{"formula": "WYO4", "sg": "Cmmm", "xc": "DFT-r2SCAN", "remark": "doubtful", "lowest ω_opt(Γ) (< 0 if imaginary) [cm^-1]": 19.48}
{"formula": "Ti3C2N", "sg": "I4/mmm", "xc": "DFT-PBEsol", "density of states N(E) averaged over approximately E_F ± 0.2 eV [states/eV per atom]": 0.263, "G_VRH [GPa]": 207.6, "VRH-averaged elastic modulus E [GPa]": 499.6, "elastic constant C11 [GPa]": 544.8, "elastic constant C12 [GPa]": 166.4, "elastic constant C13 [GPa]": 128.0}
{"formula": "Sn2Cd2S3Se", "sg": "R3m", "xc": "optB88-vdW", "elastic constant C33 [GPa]": 84.13, "elastic constant C44 [GPa]": 29.43, "Poisson's ratio (Voigt–Reuss–Hill average)": 0.304, "longitudinal acoustic velocity (polycrystalline average) [km/s]": 4.103, "transverse acoustic velocity v_T in polycrystalline form [km/s]": 2.177, "Debye temperature from elastic constants [K]": 250.4}
{"formula": "zinc-blende BP", "sg": "F-43m", "observed": "BP (F-43m): smallest direct gap 4.25 eV (film, photo- and electroreflectance)", "xc": "DFT-r2SCAN", "calculated minimum direct energy gap [eV]": 3.646}
{"formula": "Ti2SiSn", "sg": "I-4m2", "case": "on the lattice of Ti2AlSn", "xc": "DFT-PBEsol", "remark": "without LO-TO splitting", "highest Γ-point phonon frequency [cm^-1]": 278}
{"formula": "CaC2", "sg": "P42/mnm", "xc": "vdW-DF3-opt1", "lowest ω_opt(Γ) (< 0 if imaginary) [cm^-1]": -89.11}
{"formula": "Zn2Si", "sg": "Fm-3m", "case": "+2% biaxial strain in the (001) plane", "xc": "HSE12s", "remark": "without LO-TO splitting", "highest Γ-point phonon frequency [cm^-1]": 220}
{"formula": "WRuAl2", "sg": "P4/mmm", "xc": "DFT-HSE06", "density of states N(E) averaged over approximately E_F ± 0.2 eV [states/eV per atom]": 0.548, "Fermi-surface average of v_F [10⁵ m/s]": 5.882}
{"formula": "Ga4In2AuAgLa2", "sg": "C2", "case": "+1.6% biaxial strain in the (001) plane", "xc": "DFT-r2SCAN", "lowest ω_opt(Γ) (< 0 if imaginary) [cm^-1]": 43.29}
{"formula": "Zn5S2Se3", "sg": "Imm2", "case": "+2.4% uniaxial strain along [010], other dimensions held", "xc": "DFT-r2SCAN", "static dielectric constant κ": 9.5}
{"formula": "NbInO4", "sg": "I41/a", "xc": "r2SCAN+rVV10", "calculated minimum direct energy gap [eV]": 2.915}
{"formula": "BiRhYLi", "sg": "F-43m", "xc": "SCAN", "remark": "doubtful: the gap is so narrow that the bands may be crossed or inverted", "calculated minimum direct energy gap [eV]": 0.164}
{"formula": "ThCr2Si2-type BaRh2As2", "sg": "I4/mmm", "observed": "a = 4.053, c = 12.77 Å (tetragonal ThCr2Si2 type, single crystal X-ray diffraction)", "xc": "DFT-r2SCAN", "ρ [g/cm³]": 7.652, "avg. NN distance r_NN [Å]": 2.643, "lattice parameter along the a axis [Å]": 4.051, "lattice parameter c [Å]": 13.04, "avg. NN distance at the As site (4 neighbors) [Å]": 2.446}
{"formula": "MgAl2GeN4", "sg": "I-42m", "xc": "DFT-r2SCAN", "electron effective mass [m0]": 0.34}
{"formula": "RuHfSi", "sg": "Pnma", "xc": "DFT-r2SCAN", "remark": "without LO-TO splitting", "highest Γ-point phonon frequency [cm^-1]": 410}
{"formula": "GaIn4Sb5", "sg": "I-4", "xc": "PET-OMat-S (machine-learned potential)", "volume per atom [Å³ per atom]": 35.2}
{"formula": "In5YO9", "sg": "Cm", "xc": "DFT-r2SCAN", "calculated energy gap [eV]": 1.84}
{"formula": "L12 Pt3Co", "case": "+1.5% biaxial strain in the (001) plane", "observed": "unstrained Pt3Co (Pm-3m): ordered moment 1.64 μB (for Co, polarized neutron diffraction)", "xc": "r2SCAN+rVV10", "remark": "doubtful: the run may have ended in a false, metastable or unconverged electronic or spin state", "density of states N(E) averaged over approximately E_F ± 0.2 eV [states/eV per atom]": 1.389, "Fermi-surface average of v_F [10⁵ m/s]": 3.014, "spin polarization around the Fermi energy [%]": -54.91, "maximum site-projected spin moment [Bohr magnetons]": 2.261}
{"formula": "InAu4Sr", "sg": "F-43m", "xc": "DFT-PBEsol", "ΔE_f [eV/atom]": -0.42}
{"formula": "WBi2O6", "sg": "Aea2", "xc": "DFT-PBEsol", "lowest ω_opt(Γ) (< 0 if imaginary) [cm^-1]": -39.29, "⟨ε_∞⟩": 6.362, "directionally averaged long-wavelength refractive index": 2.522}
{"formula": "Ti6HfAl", "sg": "P-6m2", "case": "+1% biaxial strain in the (0001) plane", "xc": "mBEEF", "volume per atom [Å³ per atom]": 17.6}
{"formula": "ScTlF6", "sg": "R-3", "xc": "DFT-PBEsol", "static dielectric constant κ": 8.3}
{"formula": "SnSi7", "sg": "Cm", "case": "+0.8% biaxial strain in the (001) plane", "xc": "DFT-r2SCAN", "volume per atom [Å³ per atom]": 22.0}
{"formula": "Al2Zr6P", "sg": "P-62m", "xc": "DFT-HSE06", "ΔE_f [eV/atom]": -0.71}
{"formula": "AcSr2NaSe4", "sg": "P2/m", "xc": "DFT-HSE06", "calculated energy gap [eV]": 2.47}
{"formula": "NiTaSi", "sg": "F-43m", "case": "-1% biaxial strain in the (001) plane", "xc": "HISS", "volume per atom [Å³ per atom]": 14.5}
{"formula": "AgAlGeSe3S", "sg": "P1", "xc": "DFT-r2SCAN", "ρ [g/cm³]": 4.588, "avg. NN distance r_NN [Å]": 2.349, "lattice parameter along the a axis [Å]": 5.756, "b-axis lattice constant [Å]": 5.849, "lattice parameter c [Å]": 6.518, "mean bond length at the Se site for 3-fold coordination [Å]": 2.481}
{"formula": "LiBeP", "sg": "P4/nmm", "case": "+0.75% uniaxial strain along [001]", "xc": "mBJ", "calculated minimum direct energy gap [eV]": 2.231}
{"formula": "GaIn4AsSb4", "sg": "Imm2", "case": "+1.2% biaxial strain in the (001) plane", "xc": "optPBE-vdW", "E_strained − E_unstrained [meV/atom]": 1.610, "average in-plane stress (tensile positive) [GPa]": 0.626}
{"formula": "RhSrGe2Si", "sg": "I4mm", "xc": "DFT-r2SCAN", "volume per atom [Å³ per atom]": 19.4}
{"formula": "AlB2N3", "sg": "P3m1", "xc": "DFT-PBEsol", "volume per atom [Å³ per atom]": 7.4}
{"formula": "W4InAlCu2O16", "sg": "C2", "xc": "HSEsol", "volume per atom [Å³ per atom]": 10.9}